chalcopyrite ZnSiAs2 by r2SCAN+rVV10 -> volume per atom 21.2 Å3/atom
CaAgTeF (P4/nmm, tetragonal) by DFT (r2SCAN) -> volume per atom 20.8 Å3/atom
Sr3Ir2O8 (P21/m, monoclinic) by DFT (r2SCAN) -> volume per atom 14.8 Å3/atom
Cs4CuCdSnAs (P21/m, monoclinic) by DFT (r2SCAN) -> volume per atom 41.4 Å3/atom
Cu13Mg3Co4Pt3Rh3O26 (R3, rhombohedral) by r2SCAN+U -> volume per atom 11.1 Å3/atom
Zr2SiN4 (Fd-3m, cubic) by DFT (r2SCAN) -> volume per atom 11.8 Å3/atom
SrIrAs (P4/nmm) by r2SCAN+rVV10 -> volume per atom 24.2 Å3/atom
zinc-blende MgTe by DFT (r2SCAN) -> volume per atom 33.8 Å3/atom; vs experiment: MgTe (P63mc): volume 33.00 Å³/atom (diffraction)
Cu3TaTe4 (Pc, monoclinic) by DFT (r2SCAN) -> volume per atom 24.5 Å3/atom
AgBS2 (I-42d) by r2SCAN+rVV10 -> volume per atom 15.9 Å3/atom
Ba13O12 (Immm, orthorhombic) by optB86b-vdW -> volume per atom 22.1 Å3/atom
ZrB2 (Cmmm, orthorhombic) by DFT (r2SCAN) -> volume per atom 10.3 Å3/atom; vs experiment: ZrB2 (P6/mmm): volume 10.18 Å³/atom (diffraction)
BeSn3RuF4 (P-43m, cubic) by r2SCAN+rVV10 -> volume per atom 16.6 Å3/atom
CaH2 (P42/mnm, tetragonal) by DFT (r2SCAN) -> volume per atom 15.7 Å3/atom; vs experiment: CaH2 (Pnma): volume 12.23 Å³/atom (293 K, diffraction)
CaV2O4 (I41/a, tetragonal) by r2SCAN+U -> volume per atom 11.7 Å3/atom; vs experiment: CaV2O4 (Pnma): volume 10.54 Å³/atom (diffraction)
Y2Ir2O7 (Fd-3m, cubic) by DFT (r2SCAN) -> volume per atom 11.9 Å3/atom